| formula | space group | system | theory | remark | calculated E_gap [eV] | measured |
|---|---|---|---|---|---|---|
| Ca2Cl3Cs2FH2 | Cmcm | - | DD-r2SCANH | - | 6.55 | - |
| In4NP3 | P3m1 | - | M06-SX | - | 0.00 | - |
| PNi2GaO6 | R3 | - | GW (G₀W₀@r2SCAN) | - | 3.60 | - |
| magnesium germanium nitride (MgGeN2) | Cm | - | DD-r2SCANH | - | 3.31 | MgGeN2 (Pna21): band gap 4.28 eV (film, optical transmittance) |
| YSc4InN6 (yttrium scandium indium nitride) | P3m1 | - | DFT-HSE06 | - | 1.38 | - |
| Mg2SSe3Zn2 | P3m1 | - | SCAN0 | - | 3.77 | - |
| Sc2S (scandium sulfide) | P63mc | pressure: 3 GPa | DFT-HSE06 | - | 0.00 | - |
| Pt2Ge3Se5 | R-3m | at 6 GPa | DFT-HSE06 | - | 0.00 | - |
| C2N2Te3 | Pnma | pressure: 1 GPa | DFT-HSE06 | - | 2.22 | - |
| NiZn13 | C2/m | - | HSEsol | - | 0.00 | - |
| Hg2Pb2SeTe3 | Cm | - | DFT-HSE06 | - | 0.53 | - |
| ZrSnSSe3 | Cm | +0.8% biaxial strain in the (100) plane | HSE06+D3(BJ) | doubtful | 0.26 | - |
| cubic perovskite O3SrTa | - | biaxial ε∥ = +4.5%, (110) plane | DFT-HSE06 | - | 0.00 | - |
| HfS2Se2Ta | - | freestanding sheet, biaxial in-plane strain ε = +4.8% | DFT-r2SCAN | - | 0.00 | - |
| TiNi2Ga intermetallic | P4/mmm | biaxial ε∥ = +1.6%, (001) plane | DFT-HSE06 | - | 0.00 | - |
| TiW2CuCo8 intermetallic | P3m1 | - | DFT-PBEsol | - | 0.00 | - |